We ran GGA-PBE on spinel CoFe2O4 [Fd-3m] and found that its average volume per atom is 10.3 Å³/atom.

When Ba2CuSi2O7 [P-42_1m] is calculated with r²SCAN, the average volume per atom is 15.3 Å³/atom. When it is measured, the volume is 15.19 Å³/atom (diffraction).

We ran r²SCAN on Np3Co2Si4 [C2/m] and found that its total magnetic moment per atom is 0.00 Bohr magnetons per atom.

We ran a learned potential, on a structure that the potential relaxed and DFT didn't on PdBe6P2 [Immm] and found that its volume after relaxation with a machine-learning interatomic potential instead of DFT is 11.58 Å³/atom, its E_f (MLIP energy and geometry, not DFT-relaxed) is -0.111 eV per atom and its energy relative to competing phases from a machine-learning potential, on a geometry optimized with the potential but not with DFT is 264 meV/atom.

We ran r²SCAN on Ag2CuO4 [P4/m] and found that its ρ_calc is 5.57 g/cc, its E_hull (compound itself excluded from the hull) is 112 meV/atom, its E_coh per atom is 3.23 eV per atom and its density of states at the Fermi level is 0.43 per eV per atom.

When LiMn3C [Pm-3m] is calculated with r²SCAN, the total magnetic moment per atom is 0.00 Bohr magnetons per atom.

When Li3Ti4O9 [Cm] is calculated with HSE, the theoretical electronic band gap is 0.00 eV.

We ran r²SCAN on titanite-type CaSi2O5 [C2/c] and found that its modulus of elasticity in shear is 77 GPa and its E is 202 GPa.